At the PBEsol level, wurtzite CdTe (+0.5% uniaxial strain along [1-100]) (remark: without LO-TO splitting) shows an ω_max(Γ) of 145 cm^-1. When unstrained CdTe (F-43m) is measured, the highest zone-centre phonon is 141 cm⁻¹ (Raman scattering).